{"compound": "CoRu2Si6", "space_group": "Immm, #71", "method": "DFT-PBE", "energy of formation [eV/atom]": -0.3}
{"compound": "ordered Sn0.5Ge0.25Si0.25", "space_group": "R3m, #160", "method": "DFT (LDA)", "energy of formation [eV/atom]": 0.2}
{"compound": "GdIr3B4", "space_group": "P6_3/m, #176", "method": "PBE+U", "largest spin moment on one atom [μB]": 6.860}
{"compound": "Ti2IrCu", "space_group": "P4/mmm", "method": "DFT-PBEsol", "density [g/cm³]": 10.25, "mean distance to the nearest neighbour [Å]": 2.637, "lattice constant a [Å]": 2.981, "lattice constant c [Å]": 6.406, "mean distance from the Ir site to its 8 nearest neighbours [Å]": 2.669}
{"compound": "ordered Al0.25Ga0.75Sb0.25P0.75", "space_group": "R3m, #160", "method": "DFT-PBEsol", "volume [Å³/atom]": 22}
{"compound": "InBSb2", "space_group": "R3m, #160", "method": "DFT-PBE", "computed band gap [eV]": 0.0}
{"compound": "Y2GeSnO7", "space_group": "Cm, #8", "method": "DFT (LDA)", "remark": "doubtful: it includes the strain energy of another functional's geometry", "energy of formation [eV/atom]": -2.8}
{"compound": "ordered Si0.5Ge0.5", "space_group": "P3m1, #156", "method": "DFT-PBE", "mean electron mass [m_e]": 0.28}
{"compound": "Bi7AsSe4", "space_group": "P3m1, #156", "method": "PBE+D3(BJ)", "volume [Å³/atom]": 29}
{"compound": "NiIn3", "space_group": "P63/mmc", "method": "PET-OMat-S (machine-learned potential)", "remark": "doubtful: it relaxed to a cell whose proportions differ from the given one's by over 8%", "volume [Å³/atom]": 24}
{"compound": "orthorhombic Mo2C", "system": "under biaxial strain of -1% in the (001) plane", "method": "DFT (LDA)", "longest distance from C to its first shell of neighbours [Å]": 2.090, "strain normal to the (001) plane [%]": 0.817}
{"compound": "CaPb3", "space_group": "Pm-3m, #221", "measured": "volume 29.25 Å³/atom (diffraction)", "method": "DFT (LDA)", "volume [Å³/atom]": 28}
{"compound": "Cs2OsCl3Br3", "space_group": "Fmm2, #42", "method": "MACE-MPA-0 (machine-learned potential)", "remark": "without LO-TO splitting", "top optical phonon [cm-1]": 284}
{"compound": "Al2PAs", "space_group": "R3m", "system": "-0.5% uniaxial strain along [0001]", "method": "HSE06@PBE", "computed smallest direct gap [eV]": 2.997}
{"compound": "CeB6", "space_group": "Pm-3m", "method": "revPBE", "remark": "doubtful", "density of states within about 0.2 eV of the Fermi level [states/eV per atom]": 0.726, "spin polarisation near the Fermi level [%]": 64.69}
{"compound": "LaYAl2O6", "space_group": "Imm2, #44", "system": "sheared by +3.6% between the [001] and [100] axes", "method": "DFT-PBEsol", "remark": "doubtful", "hole mass (harmonic mean over directions) [m_e]": 1.599}
{"compound": "PbSnO2", "space_group": "Cmc2_1, #36", "method": "rVV10", "longest distance from O to its first shell of neighbours [Å]": 2.536}
{"compound": "MgGePBi", "space_group": "R3m, #160", "method": "DFT-PBE", "volume [Å³/atom]": 26}
{"compound": "YCl3", "system": "sheet, +0.75% biaxial strain in its plane", "method": "DFT-PBE", "lowest optical phonon at the zone centre (negative if imaginary) [cm⁻¹]": 51.88}
{"compound": "ordered Sc0.4In0.4Al0.2N", "space_group": "C2/m, #12", "system": "under uniaxial strain of +1.5% in the [010] direction, other dimensions fixed", "method": "DFT-PBEsol", "remark": "doubtful", "hole mass (harmonic mean over directions) [m_e]": 0.718}
{"compound": "Sc4InB2N7", "space_group": "Cm, #8", "method": "revTPSS", "remark": "doubtful: it includes the strain energy of another functional's geometry", "energy of formation [eV/atom]": -1.0}
{"compound": "A15 V3Si", "method": "DFT-r2SCAN", "remark": "doubtful: the average over energy may be far from the value at the Fermi level itself, and can even change the other way", "density of states within about 0.2 eV of the Fermi level [states/eV per atom]": 1.440}
{"compound": "Ba2CoAlF9", "space_group": "P2_1, #4", "method": "DFT-r2SCAN", "largest spin moment on one atom [μB]": 2.750}
{"compound": "Ga2AlAs2Sb", "space_group": "Imm2, #44", "system": "uniaxial strain ∥ [100]: +0.75%", "method": "revTPSS", "computed band gap [eV]": 0.6}
{"compound": "CsKHCl", "space_group": "P4mm, #99", "system": "uniaxial strain ∥ [001]: +1.2%", "method": "DFT-PBEsol", "computed band gap [eV]": 2.9}
{"compound": "CuAl5Se8", "space_group": "F-43m, #216", "method": "DFT (LDA)", "volume [Å³/atom]": 20}
{"compound": "Mg2ZrTiO6", "space_group": "P4/mmm", "method": "SevenNet-0 (machine-learned potential)", "remark": "without LO-TO splitting", "top optical phonon [cm-1]": 916}
{"compound": "CuAu-I ordered Ga0.5In0.5As", "measured": "Ga0.5In0.5As (alloy, F-43m): band gap 0.72 eV (polycrystal, 300 K, direct, n = 5e16 to 2.5e18 cm-3, photoconductivity)", "method": "r²SCAN0", "computed smallest direct gap [eV]": 1.588}
{"compound": "ordered Ta0.5Nb1.5Mo", "space_group": "P-3m1, #164", "system": "sheared by +2.25% between the [0001] and [1-100] axes", "method": "DFT-PBEsol", "mean distance to the nearest neighbour [Å]": 2.753, "shortest distance from Nb to its first shell of neighbours [Å]": 2.747, "longest distance from Nb to its first shell of neighbours [Å]": 2.823}
{"compound": "LaScHf2O7", "space_group": "Immm, #71", "system": "C2 configuration, 67% heteroatomic pairs", "method": "SevenNet-0 (machine-learned potential)", "remark": "doubtful: the cells may differ in a second way, such as a distortion that only some of them made, so their differences needn't come from the stated change", "bulk modulus [GPa]": 155}
{"compound": "ordered In0.25Ga0.75P", "space_group": "R3m, #160", "system": "under biaxial strain of +3% in the (0001) plane", "method": "DFT-PBEsol", "remark": "doubtful", "static permittivity": 14}
{"compound": "ordered Pd2Ge0.5Si0.5", "space_group": "Pmmn, #59", "system": "external pressure of 4 GPa", "method": "DFT-PBE", "volume [Å³/atom]": 15}